Compound & Symmetry & System & Method & Remark & Result & experimental value \\
\hline
YIn3N4 & Pm-3m & Se replacing N (Se_N) (next to 4 In and 2 Y), 1 in 16 & revPBE & doubtful: the average over energy may be far from the value at the Fermi level itself, and can even change the other way & near-Fermi-level density of states (DOS, window half-width ≈ 0.4 eV) 0.051 states/eV per atom & - \\
TaNbN2 & Pmma & neutral missing N atom (v_N) (next to 2 Nb and 4 Ta), 32-atom cell & PBE & - & near-Fermi-level density of states (DOS, window half-width ≈ 0.4 eV) 0.268 states/eV per atom & - \\
eta2-AlCu & C2/m & neutral Al-on-Cu antisite (site 1 of 3), 30-atom cell & PBEsol+D3(BJ) & - & near-Fermi-level density of states (DOS, window half-width ≈ 0.4 eV) 0.233 states/eV per atom & - \\
Ni3Sn & P6_3/mmc & neutral missing Sn atom (v_Sn), 24-atom cell & PBEsol & - & near-Fermi-level density of states (DOS, window half-width ≈ 0.4 eV) 0.984 states/eV per atom; DOS spin polarization near E_F -4.20 %; maximum site-projected spin moment 0.042 Bohr magnetons & - \\
rutile MoO2 & - & neutral O interstitial (O_i), 24-atom cell & revPBE & doubtful & near-Fermi-level density of states (DOS, window half-width ≈ 0.4 eV) 0.526 states/eV per atom; DOS spin polarization near E_F 5.28 %; net spin magnetic moment per cell 1.428 Bohr magnetons; maximum site-projected spin moment 0.625 Bohr magnetons & - \\
Pt3Pd3Si2Ge & P-6 & - & PBEsol & - & near-Fermi-level density of states (DOS, window half-width ≈ 0.4 eV) 0.195 states/eV per atom; mixing energy relative to PtPdSi and PtPdGe in the P-62m structure -13.11 meV/atom & - \\
Zr3CN & R3c & - & LDA & - & near-Fermi-level density of states (DOS, window half-width ≈ 0.4 eV) 0.613 states/eV per atom & - \\
Hf2Zr3TaN6 & P3m1 & Nb replacing Hf (Nb_Hf) (site 2 of 2), 16.7% Nb & PBE & - & near-Fermi-level density of states (DOS, window half-width ≈ 0.4 eV) 0.322 states/eV per atom & - \\
HfZrTi4N6 & C2/m & neutral Hf-on-Ti antisite (site 1 of 2), 24-atom cell & r2SCAN & - & near-Fermi-level density of states (DOS, window half-width ≈ 0.4 eV) 0.366 states/eV per atom & - \\
Al7Mo & Pm-3 & neutral H interstitial, 32-atom cell & PBEsol & - & near-Fermi-level density of states (DOS, window half-width ≈ 0.4 eV) 0.273 states/eV per atom & - \\
MgMn6Ge6 & P6/mmm & - & PBEsol & - & near-Fermi-level density of states (DOS, window half-width ≈ 0.4 eV) 0.681 states/eV per atom; DOS spin polarization near E_F 2.43 %; maximum site-projected spin moment 1.965 Bohr magnetons & ordered moment = 2.02 μB (for Mn, 1.4 K, neutron powder diffraction) \\
ZrTi2 & P6/mmm & Y replacing Zr (Y_Zr), 8.33% Y & PBE & - & near-Fermi-level density of states (DOS, window half-width ≈ 0.4 eV) 1.114 states/eV per atom & - \\
AuFeCr2Te6 & R3 & neutral Cr vacancy (7-fold site), 30-atom cell & r2SCAN & - & near-Fermi-level density of states (DOS, window half-width ≈ 0.4 eV) 0.591 states/eV per atom; DOS spin polarization near E_F -3.51 %; net spin magnetic moment per cell 22.86 Bohr magnetons; maximum site-projected spin moment 3.283 Bohr magnetons & - \\
Ti3AlC2 & P63/mmc & Nb substituting for Ti (3-fold site), 16.7% Nb & PBEsol & - & near-Fermi-level density of states (DOS, window half-width ≈ 0.4 eV) 0.340 states/eV per atom & - \\
Si2CGe & P3m1 & Sb replacing Ge (Sb_Ge), 1 in 9 & r2SCAN+SOC & - & near-Fermi-level density of states (DOS, window half-width ≈ 0.4 eV) 0.192 states/eV per atom & - \\
SnGe7 & P-43m & - & vdW-DF-cx & - & near-Fermi-level density of states (DOS, window half-width ≈ 0.4 eV) 0.053 states/eV per atom & - \\
Na4RuPtSb4 & P-1 & neutral Pt-on-Na antisite (15-fold site), 30-atom cell & revTPSS & - & near-Fermi-level density of states (DOS, window half-width ≈ 0.4 eV) 0.466 states/eV per atom & - \\
HfZrNbN3 & C2 & C substituting for N (site 1 of 3), 1 in 15 & PBEsol & - & near-Fermi-level density of states (DOS, window half-width ≈ 0.4 eV) 0.352 states/eV per atom & - \\
Ga4PbSi & R3m & Sn replacing Ga (Sn_Ga) (site 3 of 4), 6.25% Sn & LDA & - & near-Fermi-level density of states (DOS, window half-width ≈ 0.4 eV) 0.408 states/eV per atom & - \\
NbMoAlC & P-6m2 & neutral missing Mo atom (v_Mo), 32-atom cell & PBE & - & near-Fermi-level density of states (DOS, window half-width ≈ 0.4 eV) 0.409 states/eV per atom & - \\
HfZr2AlC4 & Pmmm & neutral C vacancy (next to 2 Al, 2 Hf and 2 Zr), 32-atom cell & r2SCAN & - & near-Fermi-level density of states (DOS, window half-width ≈ 0.4 eV) 0.209 states/eV per atom & - \\
Ta5NbN6 & Pm & neutral Nb-on-Ta antisite (Nb_Ta) (site 5 of 5), 24-atom cell & PBEsol & - & near-Fermi-level density of states (DOS, window half-width ≈ 0.4 eV) 0.116 states/eV per atom & - \\
W3Mo5N8 & P-6m2 & - & BLYP & - & near-Fermi-level density of states (DOS, window half-width ≈ 0.4 eV) 0.402 states/eV per atom & - \\
WTi3O8 & Cmmm & - & r2SCAN & doubtful & near-Fermi-level density of states (DOS, window half-width ≈ 0.4 eV) 0.390 states/eV per atom; DOS spin polarization near E_F 59.83 % & - \\
Hf5Al2C3 & R-3m & - & rVV10 & - & near-Fermi-level density of states (DOS, window half-width ≈ 0.4 eV) 0.283 states/eV per atom & - \\
delafossite PtCoO2 & - & neutral missing O atom (v_O), 28-atom cell & PBEsol & - & near-Fermi-level density of states (DOS, window half-width ≈ 0.4 eV) 0.363 states/eV per atom & - \\
Nb4AlC3 & P6_3/mmc & Ga replacing Al (Ga_Al), 16.7% Ga & r2SCAN & - & near-Fermi-level density of states (DOS, window half-width ≈ 0.4 eV) 0.298 states/eV per atom & - \\
TaSi5C6 & P3m1 & neutral missing Si atom (v_Si) (site 2 of 5), 48-atom cell & PBE & - & near-Fermi-level density of states (DOS, window half-width ≈ 0.4 eV) 0.206 states/eV per atom & - \\
C2Si3 & Cm & B replacing Si (B_Si) (site 2 of 6), 4.17% B & PBEsol+D3(BJ) & - & near-Fermi-level density of states (DOS, window half-width ≈ 0.4 eV) 0.077 states/eV per atom & - \\
CoTe2 & Pnnm & neutral C at an interstitial site (C_i), 24-atom cell & RPBE & - & near-Fermi-level density of states (DOS, window half-width ≈ 0.4 eV) 0.695 states/eV per atom & - \\
MoP & P63/mmc & - & LDA & - & near-Fermi-level density of states (DOS, window half-width ≈ 0.4 eV) 0.415 states/eV per atom & - \\
Pt2CuAl & P4/mmm & Ga replacing Al (Ga_Al), 1 in 8 & PBE & - & near-Fermi-level density of states (DOS, window half-width ≈ 0.4 eV) 0.226 states/eV per atom & - \\